Simulation summary

Crystal	Space group	Case	Method	Result	expt.
trigonal MoRu	P-3m1	-	DFT-r2SCAN	formation energy 0.14 eV/atom	-
CsAu	Pm-3m	-0.5% biaxial strain in the (001) plane	DFT-PBEsol	volume 35.5 Å³/atom	unstrained CsAu (Pm-3m): volume 38.60 Å³/atom (293 K, diffraction)